DFT results

Experiment gives BaAlBO3F2 (P-62c) at ambient pressure an optical gap of 7.52 eV (UV absorption edge).
Q: What does DFT-r2SCAN give for BaAlBO3F2 (P6_3/m) (at 8 GPa)?
A: The calculated band gap Eg is 7.85 eV.

Task: estimate the DFT-r2SCAN result for HfFeCoIn (F-43m).
Answer: calculated band gap Eg 0.00 eV

Task: estimate the DFT-HSE06 result for Au4In3Sn3Sb2 (R3m) (-0.5% equibiaxial strain in (0001)).
Answer: calculated band gap Eg 0.00 eV

Q: What does DFT-PBEsol give for monoclinic AlNbO4 (under uniaxial strain of -1.6% in the [010] direction)?
A: The calculated band gap Eg is 3.60 eV.

Task: estimate the DFT-r2SCAN result for Pt6AgAu (P4/mmm).
Answer: calculated band gap Eg 0.00 eV

Task: estimate the DFT-HSE06 result for In2ZrCl6 (P-31m) (at 1.5 GPa).
Answer: calculated band gap Eg 2.59 eV

Q: What does DFT (LDA) give for C6H3F3 (C2/c)?
A: The calculated band gap Eg is 4.41 eV.

Task: estimate the TM result for MgMnCu2N (P4/mmm).
Answer: calculated band gap Eg 0.00 eV